DFT results

formula; symmetry; system; method; volume [Å³/atom]; experimental value
AlPO4; I-4; -; PBE+D3(BJ); 14.7; AlPO4 (P3121): volume = 12.89 Å³/atom (diffraction)
Sr2LaTaAs4; C2/m; +0.5% uniaxial strain along [010]; DFT-PBE; 26.7; -